monoclinic tungsten dioxide by HSE06 hybrid DFT -> volume 11.0 Å³ per atom [lab value: volume = 11.09 Å³/atom (diffraction)]
Heusler FeCo2Si by RPBE -> volume 11.4 Å³ per atom
rutile nickel fluoride (P42/mnm) by BLYP -> G_iso 40.6 GPa, polycrystalline elastic modulus E 107 GPa, isotropic transverse contraction ratio 0.324, elastic stiffness constant C11 126 GPa, elastic stiffness constant C12 88.8 GPa, elastic stiffness constant C13 75.9 GPa [lab value: shear modulus = 45.2 GPa (single crystal, Voigt-Reuss-Hill average of measured single-crystal constants), Poisson's ratio = 0.331 (rutile, 300 K, Hill average from single-crystal elastic constants, ultrasonic pulse), C11 = 145 GPa (300 K, ultrasonic pulse superposition), C12 = 110.4 GPa (300 K, ultrasonic pulse superposition), C13 = 90.9 GPa (300 K, ultrasonic pulse superposition)]
GdK3F6 (P21/c) by PBE+D3 (remark: the highest of several in any direction) -> long-wavelength LO phonon frequency ω_LO 424 cm^-1
delafossite CuLaO2 (R-3m) by r²SCAN, harmonic -> maximum phonon frequency at Γ with the non-analytical term correction 700 cm^-1
RbScSe2O6 (P63mc) by rev-vdW-DF2 -> enthalpy of formation -1.85 eV/atom
cubic aluminum arsenide by PBE+D3 -> TO(Γ) frequency 359 cm^-1 [lab value: zone-centre TO phonon = 10.8 THz (cubic)]
lanthanum calcium oxyborate (Cm) by SCAN -> volume 12.8 Å³ per atom [lab value: volume = 13.01 Å³/atom (diffraction)]
orthorhombic europium(III) fluoride by rVV10 -> net magnetization 1.50 μB/atom
tantalum trichloride (C2/m) by r²SCAN0 -> net magnetization 0.00 μB/atom
cubic Laves phase Fe2Lu by rVV10 -> volume 15.2 Å³ per atom
monoclinic zinc diarsenide, structure relaxed at the r²SCAN level by G₀W₀@HSE06 -> calculated direct gap E_g^dir 1.18 eV [lab value: band gap = 0.98 eV (300 K, exciton line in transmission plus binding energy)]
antimony arsenide (R3m) by HSE06 hybrid DFT -> enthalpy of formation 0.02 eV/atom
Sr3Cr2O8 (R-3m) by PBE0 -> calculated direct gap E_g^dir 3.15 eV
orthorhombic silicon phosphide, at the r2SCAN+rVV10 geometry by LC-ωPBE -> calculated direct gap E_g^dir 6.41 eV [lab value: band gap = 1.71 eV]
Li2WO6Te (P21/c) by BLYP -> enthalpy of formation -1.98 eV/atom